First-principles data

Compound	Space group	Case	Theory	Remark	Result	measured
ordered Si0.5Ge0.5	P-6m2	-	GW (G0W0@PBE)	-	theoretical direct band gap 0.780 eV	-
CuMnSb	I-4m2	-	rSCAN	-	average DOS within approximately ±0.4 eV of the Fermi level 0.188 states/eV per atom; largest atomic spin magnetic moment 4.212 μB	CuMnSb (cubic half-Heusler, F-43m): ordered moment 3.95 μB (for Mn)
ordered Sn0.25Si0.25Ge0.5	Pmm2	-	PBEsol	-	unit-cell edge length a 5.193 Å; b-axis lattice constant 5.227 Å; length of lattice vector c 2.909 Å; density 6.143 g cm⁻³; average nearest-neighbour interatomic distance 2.676 Å	-
Ruddlesden-Popper Sr3Fe2O6	I4/mmm	-	PBE+U	-	net magnetization 0.0 μB per atom	-
W2TeO9	Cmmm	-	PBEsol	-	cell volume per atom 15 A^3/atom	-
A15 Nb3Pt	Pm-3n	-3% biaxial strain in the (111) plane	PBEsol	-	cell volume per atom 16 A^3/atom	unstrained Nb3Pt (Pm-3n): volume 16.96 Å³/atom (diffraction)
PbCd2S3	Cmmm	-	WC	-	lowest optical phonon frequency at Γ (imaginary shown as negative) -108.0 cm-1	-
ZrSiC2	Cm	-	GLLB-SC	-	directionally averaged hole effective mass (harmonic mean) 1.854 m₀	-
TeMoO6	P4/mbm	pressurized to 20 GPa	GLLB-SC	doubtful	CBM effective mass 0.29 m₀	-
AgSbS2	Pmmm	-	PW91	-	average DOS within approximately ±0.2 eV of the Fermi level 0.521 states/eV per atom; Fermi-surface average of vF 5.387 10⁵ m/s	-
TeO3	R-3c	-3% equibiaxial strain in (0001)	PBEsol	-	unit-cell edge length a 4.816 Å; length of lattice vector c 13.39 Å; density 6.502 g cm⁻³; average nearest-neighbour interatomic distance 1.930 Å; shortest Te–neighbor distance in the first coordination shell 1.930 Å; longest Te–X distance (X = first-shell neighbor) 1.930 Å	unstrained TeO3 (R-3c): a = 4.9, c = 13.02 Å (powder X-ray diffraction), density 5.08 g/cm³ (288 to 298 K)
NaLiAu2Ge2	Imm2	+1.6% equibiaxial strain in (100)	PBEsol	-	average DOS within approximately ±0.2 eV of the Fermi level 0.260 states/eV per atom; ΔE vs. the undeformed cell 1.828 meV/atom; ⟨σ∥⟩ (tension positive) 1.062 GPa	-
ordered Sn0.5Si0.5O2	P21	pressurized to 5 GPa	PET-OMat-S (machine-learned potential)	-	cell volume per atom 12 A^3/atom	-
FeInGaO4	R3m	-	r2SCAN	not the ground state	average DOS within approximately ±0.2 eV of the Fermi level 0.265 states/eV per atom; DOS spin polarization near EF -88.39 %; largest atomic spin magnetic moment 3.482 μB	-
TmFe4Zn8	Fmm2	-	PBE	-	unit-cell edge length a 5.049 Å; b-axis lattice constant 12.26 Å; length of lattice vector c 12.32 Å	-
ZnSiN2	P3m1	+2.4% equibiaxial strain in (0001)	AM05	-	cell volume per atom 11 A^3/atom	-
MgZnSe2	P63mc	-	PET-OMat-S (machine-learned potential)	-	cell volume per atom 25 A^3/atom	-
BaSr2Ti3O9	P4/mmm	-	PBEsol	-	E_f -3.3 eV per atom	-
Cd4SnSiO8	F-43m	-	PBE	-	E_f -1.4 eV per atom	-
LaNbO4	Cmmm	-	r2SCAN	-	cell volume per atom 15 A^3/atom	LaNbO4 (C2/c): volume 13.85 Å³/atom (diffraction)
LiAgH2O2	Pma2	-	PBEsol	-	cell volume per atom 9 A^3/atom	-
ordered Si0.5Sn0.5	I-4m2	-	PET-OMat-S (machine-learned potential)	-	cell volume per atom 22 A^3/atom	-
MgAg6	I4/mmm	ε_[100] = +0.5%, uniaxial	EAM (force field)	-	ΔE vs. the undeformed cell 0.102 meV/atom; uniaxial tensile stress (negative in compression) 0.362 GPa	-
ordered CdS0.8Te0.2	I4/m	-	SevenNet-l3i5 (machine-learned potential)	-	K0 62 GPa	-
YSc2InN4	P2/m	-	r2SCAN+D3(BJ)	-	lowest optical phonon frequency at Γ (imaginary shown as negative) 120.4 cm-1	-
WSn2S6	P-3m1	-	LDA (VWN)	-	average DOS within approximately ±0.2 eV of the Fermi level 0.181 states/eV per atom	-
HfTaMoC3	P3m1	applied [1-100]–[11-20] shear of +1.5%	MACE-MPA-0 (machine-learned potential)	-	ΔE vs. the undeformed cell 1.476 meV/atom; shear stress τ 2.786 GPa	-
BiTeF	P63mc	-	PBEsol+D3(BJ)	-	cell volume per atom 25 A^3/atom	-
ordered CsCl0.5Br0.5	P4mm	-	LDA	-	E_f -2.4 eV per atom	-
zinc blende ZnS	-	pressurized to 6 GPa	PBE	-	average ε∞ 5.890	ZnS (cubic, F-43m) at ambient pressure: electronic permittivity 5.13
RbCuTiN2	P-4m2	ε_[100] = +3%, uniaxial	r2SCAN	-	cell volume per atom 17 A^3/atom	-
Mo2AlB2	Cmmm	in the Mn2AlB2 lattice	PBEsol	-	average DOS within approximately ±0.2 eV of the Fermi level 0.299 states/eV per atom	-